Calculated properties

PET-OMAD-S (machine-learned potential) predicts that Au₈AgSn₂ (space group C2/m) has an atomic volume of 18.2 Å³/atom. r2SCAN+D3(BJ) gives CN₂OTe₂ (space group P2₁2₁2₁) a median of the energy distribution of optical transitions of 2.029 eV. MACE-MPA-0 (machine-learned potential) predicts that NbMoGa₆ (space group P4/mmm) (constrained to the NbMoAl₆ lattice) has a modulus of rigidity (Hill average) of 78.84 GPa, a Hill Young's modulus EH of 204.0 GPa, an elastic modulus C11 of 247.3 GPa, an elastic modulus C12 of 179.9 GPa, an elastic modulus C13 of 89.07 GPa and an elastic modulus C33 of 278.6 GPa. Experiment gives unstrained AuSn (P63/mmc) a volume of 22.35 Å³/atom (diffraction). PBEsol+D3(BJ) predicts that δ-AuSn ((0001) biaxial strain, ε = -1%) has an atomic volume of 21.5 Å³/atom. PET-OMat-S (machine-learned potential) gives WCo3Si5 (space group I-4m2) an atomic volume of 13.4 Å³/atom. PBE0 predicts that Mg2ZrSnN4 (space group P2/m) has a theoretical energy band gap of 3.37 eV. DFT (PBEsol) gives Mg₈TiSi₃S₁₆ (space group Pm) a mh* (harmonic average over directions) of 0.915 m₀. MACE-MPA-0 (machine-learned potential) gives BaSrAu₃ (space group Amm2) (under 2 GPa pressure) an atomic volume of 28.8 Å³/atom.